Computed values

PET-OMAD-S (machine-learned potential) predicts that hexagonal HfB2 (remark: without LO-TO splitting) has an ω_max(Γ) of 762 cm⁻¹.

DFT-r2SCAN predicts that zinc blende BeO ((001)-plane biaxial strain: -1.5%) has a calculated energy band gap of 7.69 eV. When unstrained BeO (wurtzite, P63mc) is measured, the band gap is 10.6 eV.

DFT-PBEsol predicts that Mg2HgO3 (space group P4/nmm) (remark: doubtful: the cell is unstable against strain in DFT) has an elastic stiffness constant C11 of 243.9 GPa, an elastic stiffness constant C12 of 94.78 GPa, an elastic stiffness constant C13 of 63.58 GPa, an elastic stiffness constant C33 of 127.7 GPa and an elastic stiffness constant C44 of -36.28 GPa.

DFT (LDA) gives Zr6Ga2P (space group P-62m) (remark: doubtful: it includes the strain energy of another functional's geometry) a ΔEf of -0.76 eV/atom.

DFT-PBEsol predicts that Al4CO4 (space group Cmc21) ((001)-plane biaxial strain: +1%) has a calculated minimum direct energy gap of 3.797 eV.

DFT-r2SCAN gives CaLaPd2As2 (space group P-3m1) (uniaxial strain ∥ [11-20]: +3.6%, transverse dimensions constant) (remark: without LO-TO splitting) an ω_max(Γ) of 200 cm⁻¹.

DFT-r2SCAN predicts that AgCuZnSiSe4 (space group I-4) has a directional harmonic mean hole mass ⟨1/mh*⟩⁻¹ of 0.301 m0.

MS-B86bl gives D019 Fe3Ga (space group P63/mmc) (+0.8% biaxial strain in the (10-10) plane) an atomic volume of 12.1 Å3/atom. When unstrained Fe3Ga (Pm-3m) is measured, the volume is 12.67 Å³/atom (diffraction).

DFT (LDA) predicts that Ti3WPt2 (space group P4/mmm) has a density of states within about 0.2 eV of the Fermi energy of 0.996 states/eV per atom.

DFT (LDA) predicts that Au2TeS (space group Cmc21) has an atomic volume of 22.6 Å3/atom.

MACE-MPA-0 (machine-learned potential) predicts that ScNbRuFe (space group F-43m) has a ΔEf of -0.30 eV/atom.

DFT-HSE06 gives Sc2SeS (space group R-3m) a ΔEf of -1.92 eV/atom.

DFT-PBEsol gives TaTi3CN3 (space group P-6m2) (remark: doubtful) a density of states within about 0.2 eV of the Fermi energy of 0.482 states/eV per atom.

DFT-PBEsol predicts that NaNbO3 (space group R3c) has an atomic volume of 11.9 Å3/atom. In the lab, it shows a volume of 11.93 Å³/atom (84 K, diffraction).

r2SCAN+rVV10 predicts that CaYNi2 (space group P4/mmm) has a ΔEf of -0.13 eV/atom.

DFT-PBEsol gives Mo5Pt (space group Cmmm) (with the lattice vectors of V5Pt) a density of states within about 0.2 eV of the Fermi energy of 0.953 states/eV per atom, a polarization-averaged intraband plasma energy of 5.769 eV and an orientationally averaged ρλ figure of merit of 7.220 10⁻¹⁶ Ω m².